Computed values

* orthorhombic Mg4NiRh (space group Cmmm, No. 65), biaxial ε∥ = -3%, (010) plane: LDA volume 16 A^3/atom
* cubic SrO (strontia) (space group F-43m, No. 216), at the lattice parameters of BaO: GGA-PBEsol (remark: without LO-TO splitting) top zone-centre optical mode 237 1/cm [measured: unstrained SrO (Fm-3m): highest zone-centre phonon 224 cm⁻¹]